| compound | space group | case | experiment | theory | mean atomic volume [Å3/atom] |
|---|---|---|---|---|---|
| LiNbO3-type ZnGeO3 | R3c | - | - | DFT-PBEsol | 9.6 |
| CdZnCl4 | P2/m | - | - | PBE+D3(BJ) | 23.2 |
| TiZrCrN3 | I4mm | - | - | SevenNet-0 (machine-learned potential) | 10.4 |
| C1 N1 Nb1 V1 | No. 160 | - | - | DFT-PBE | 10.1 |
| ordered Ga0.5Al0.5P | No. 156 | -1% uniaxial strain along [11-20] | - | DFT-r2SCAN | 20.3 |
| Ag2 O6 Sb1 Ta1 | No. 148 | - | - | SevenNet-l3i5 (machine-learned potential) | 12.3 |
| Ag1 Hf2 | No. 69 | - | - | DFT-PBEsol | 19.8 |
| In1 Sn1 Te2 | No. 123 | -1% biaxial strain in the (001) plane | - | DFT-r2SCAN | 31.1 |
| tungsten mononitride | No. 186 | - | WN (P-6m2): volume = 10.23 Å³/atom (diffraction) | PET-OMAD-S (machine-learned potential) | 11.5 |
| ordered CdS0.5Se0.5 | No. 156 | -3.6% biaxial strain in the (0001) plane | - | DFT-PBE | 26.8 |
| scandium tantalate | No. 115 | at 1.5 GPa | - | DFT-r2SCAN | 10.5 |
| CuPt-ordered In2PAs | R3m | +3% biaxial strain in the (10-10) plane | - | PET-OMAD-S (machine-learned potential) | 27.8 |
| In1 Nb1 O7 Sr3 | No. 107 | - | - | SevenNet-l3i5 (machine-learned potential) | 15.2 |
| ordered InP0.25As0.25Sb0.5 | No. 82 | - | - | PBE+D3(BJ) | 31.3 |
| S1 Ta1 Te1 | No. 216 | - | - | DFT-r2SCAN | 24.8 |
| ordered TiTa0.5Nb0.5Co4 | No. 160 | +1.5% uniaxial strain along [11-20] | - | DFT-PBEsol | 12.0 |
| Y2ZrO5 | C2/c | - | - | MACE-MPA-0+D3(BJ) (machine-learned potential) | 14.5 |
| Ge1 Si1 Ta1 Ti1 | No. 8 | - | - | DFT-PBE | 16.0 |
| HfTaSi2 | Pmmm | - | - | MACE-MPA-0 (machine-learned potential) | 16.6 |
| ordered W0.5Mo0.5SeTe | No. 156 | - | - | rev-vdW-DF2 | 22.9 |
| nickel | - | - | volume = 10.94 Å³/atom (diffraction) | DFT-r2SCAN | 10.5 |
| yttrium tantalate | No. 119 | - | YTaO4 (P2/c): volume = 12.22 Å³/atom (diffraction) | DFT-PBE | 14.8 |
| Ba1 H2 Se2 Ti1 | No. 25 | - | - | PET-OMat-S (machine-learned potential) | 17.4 |
| ordered Cd0.5Zn0.5Te | No. 115 | - | - | DFT-PBE | 32.8 |